Q: What does r²SCAN+rVV10 give for NiBSb<sub>2</sub> (Cmmm)?
A: The volume is 18.8 Å³/atom.

Task: estimate the r²SCAN+D4 result for Li<sub>2</sub>AgBi (Pnma).
Answer: volume 19.3 Å³/atom
Experimentally, Li2AgBi (F-43m) has a volume of 19.10 Å³/atom (diffraction).

Q: What does r2SCAN give for Z phase (CrNbN)?
A: The volume is 11.3 Å³/atom.
As measured, it has a volume of 11.36 Å³/atom (diffraction).

Q: What does r²SCAN+rVV10 give for AuSbO (Imma)?
A: The volume is 21.4 Å³/atom.

Q: What does r2SCAN give for Ti7B3 (C2/m)?
A: The volume is 13.3 Å³/atom.

Q: What does r2SCAN give for ZrB<sub>3</sub> (P-3m1)?
A: The volume is 9.5 Å³/atom.

Task: estimate the r²SCAN+rVV10 result for ZrRuF<sub>8</sub> (C2/c).
Answer: volume 13.9 Å³/atom

Task: estimate the r2SCAN result for YW<sub>4</sub>B (Pmmn).
Answer: volume 16.4 Å³/atom

Task: estimate the r²SCAN+rVV10 result for Zn<sub>4</sub>InP<sub>5</sub> (P2/m).
Answer: volume 19.8 Å³/atom

Q: What does r2SCAN give for Ca<sub>2</sub>Fe<sub>2</sub>(CO<sub>3</sub>)<sub>5</sub> (P1)?
A: The volume is 11.2 Å³/atom.

Task: estimate the r2SCAN result for MgRu (C222<sub>1</sub>).
Answer: volume 15.9 Å³/atom

Task: estimate the r2SCAN result for Ca<sub>7</sub>B<sub>2</sub> (P4/mmm).
Answer: volume 34.6 Å³/atom

Q: What does r²SCAN+rVV10 give for ScAl4Bi4 (Pm)?
A: The volume is 25.5 Å³/atom.

Task: estimate the r²SCAN+U result for rutile-type NiF<sub>2</sub>.
Answer: volume 11.1 Å³/atom
Measurements on it find a volume of 11.11 Å³/atom (diffraction).

Q: What does r²SCAN+U give for CoGa<sub>2</sub>TiO<sub>6</sub> (Ibca)?
A: The volume is 10.3 Å³/atom.

Task: estimate the r2SCAN result for Ba<sub>2</sub>CuInS<sub>4</sub> (P2<sub>1</sub>/m).
Answer: volume 26.2 Å³/atom

Task: estimate the PBEsol result for Fe7Al8 (C2221).
Answer: volume 12.8 Å³/atom

Q: What does r2SCAN give for NaMgScTeO<sub>6</sub> (P2<sub>1</sub>)?
A: The volume is 10.9 Å³/atom.

Task: estimate the HSE06 result for Th<sub>5</sub>AsP<sub>3</sub> (Cm).
Answer: volume 27.4 Å³/atom

Task: estimate the SCAN result for LiNbN2 (R-3m).
Answer: volume 10.3 Å³/atom

Task: estimate the r2SCAN result for SrTiNb<sub>2</sub>N<sub>5</sub> (Immm).
Answer: volume 13.3 Å³/atom

Q: What does r²SCAN+U+rVV10 give for AuCr2SbO4 (P21/c)?
A: The volume is 12.8 Å³/atom.

Task: estimate the r²SCAN+rVV10 result for Pd<sub>2</sub>Au<sub>2</sub>MoTe<sub>5</sub> (P-3).
Answer: volume 23.7 Å³/atom

Q: What does r2SCAN give for MnFe (P4/mmm)?
A: The volume is 12.7 Å³/atom.

Q: What does r²SCAN+rVV10 give for Sc<sub>2</sub>Te<sub>3</sub> (P2<sub>1</sub>/m)?
A: The volume is 29.9 Å³/atom.
Experimentally, Sc2Te3 (Fddd) has a volume of 29.41 Å³/atom (298 K, diffraction).

Task: estimate the r²SCAN+rVV10 result for In13P11S3 (P3).
Answer: volume 25.7 Å³/atom

Q: What does r2SCAN give for Li<sub>2</sub>Sc<sub>3</sub>Ti<sub>2</sub>Ga<sub>3</sub>H<sub>8</sub> (P4/mmm)?
A: The volume is 10.7 Å³/atom.

Task: estimate the r2SCAN result for SrSnC (Cmmm).
Answer: volume 24.3 Å³/atom

Q: What does r²SCAN+U give for V<sub>4</sub>(BO<sub>4</sub>)(PO<sub>4</sub>) (F-43m)?
A: The volume is 9.3 Å³/atom.

Task: estimate the r²SCAN+rVV10 result for In4As2S3 (P1).
Answer: volume 27.7 Å³/atom

Q: What does r2SCAN give for Th<sub>14</sub>Hf<sub>7</sub>TiO<sub>44</sub> (P1)?
A: The volume is 13.8 Å³/atom.

Q: What does PBEsol give for TiNb<sub>3</sub>S<sub>6</sub> (Cmc2<sub>1</sub>)?
A: The volume is 17.4 Å³/atom.